Simulation summary

RPBE run on ThIrAl [P-62m] finished: adsorption energy of CO by RPBE = -1.513 eV
DFT (PBEsol) run on orthorhombic NbPSe [#71] finished: shear modulus = 82 GPa, Young's modulus = 207 GPa
HSE06 hybrid DFT run on wurtzite-derived zinc antimony nitride finished: energy of formation = 0.1 eV/atom
r2SCAN meta-GGA run on rhombohedral calcium hafnate (CaHfO3) [#148] finished: density = 6.56 g/cm³, energy above competing phases = 31 meV/atom, cohesive energy = 7.02 eV/atom
r2SCAN+rVV10 run on orthorhombic CaNb3O6 [#71] finished: largest atomic moment = 0.17 μB, magnetisation = 0.00 T, lead of parallel spins over the best other order = -10 meV per magnetic atom
r2SCAN+rVV10 run on TiTaOs2 [Fm-3m], (110) surface finished: surface energy = 2.8 J/m2
r2SCAN meta-GGA run on orthorhombic lutetium tungstate (Lu2W3O12) [#60], (100)-oriented surface finished: surface energy = 0.4 J/m2
the study of doping limits (r2SCAN, against HSE06's band edges) run on orthorhombic BaAg2SiS4 [#23] finished: n-type doping limit below the conduction-band bottom = 1.37 eV, p-type doping limit above the valence-band top = -0.94 eV
r2SCAN meta-GGA run on monoclinic Mg4Zr [#12] finished: volume = 23 Å³/atom
r2SCAN meta-GGA run on hexagonal Ti2Be3Zn(11-20) slab [#194] finished: surface energy = 2.4 J/m2
BEEF-vdW, on RPBE's structures run on trigonal Ti3Mn2Rh(11-20) slab [#164], slab: large finished: adsorption energy of O by BEEF-vdW = -2.70 eV
r2SCAN meta-GGA run on tetragonal Ca2ZnSi2O7 [#113] finished: bulk modulus = 100 GPa
r2SCAN meta-GGA run on tetragonal Ga2AsS(210) slab [#123] finished: work function = 4.9 eV
r2SCAN meta-GGA run on Tl2O3 [Ia-3], no spin finished: volume = 15 Å³/atom; vs experiment: Tl2O3 (Ia-3): volume = 14.61 Å³/atom (diffraction)
r2SCAN+rVV10 run on rhombohedral Ca4IrO6 [#167] finished: bulk modulus = 125 GPa
r2SCAN+U run on natisite-type lithium vanadyl silicate finished: energy of formation = -2.7 eV/atom
r2SCAN meta-GGA run on tetragonal Fe3Al4 [#139] (remark: the magnetic order is undecided) finished: largest atomic moment = 2.41 μB, magnetisation = 0.55 T, size of the spin polarisation at Fermi level = 15 %, lead of parallel spins over the best other order = 2 meV per magnetic atom
optB86b-vdW run on cubic germanium tetrafluoride (GeF4) [#217] finished: calculated band gap = 5.4 eV
r2SCAN meta-GGA run on Ca2Fe2Ge2N [C2/m] finished: shear modulus = 50 GPa, Young's modulus = 125 GPa
r2SCAN meta-GGA run on Mg6Ni [Cmcm], (111) surface, no spin finished: surface energy = 0.9 J/m2
r2SCAN meta-GGA run on Al2SnTe [I-42d] finished: volume = 30 Å³/atom
r2SCAN meta-GGA run on Sc4BS3 [Cmmm] finished: energy of formation = -1.8 eV/atom
HSE06 hybrid DFT run on rhombohedral GaAlAsP [#160] finished: complexity factor of the holes in HSE06 = 1.1, hole mass in HSE06, in the lightest direction = 0.41 mₑ, hole mass in HSE06, in the heaviest direction = 1.05 mₑ, least vertical distance from the holes' band to the next, near its edge, in HSE06 = 0.05 eV, assured complexity factor of the holes in HSE06 = 1.1, assured density-of-states mass of the holes in HSE06 = 0.55 mₑ
HSE06 hybrid DFT run on monoclinic PdV2O6 [#15] finished: calculated least direct gap = 2.01 eV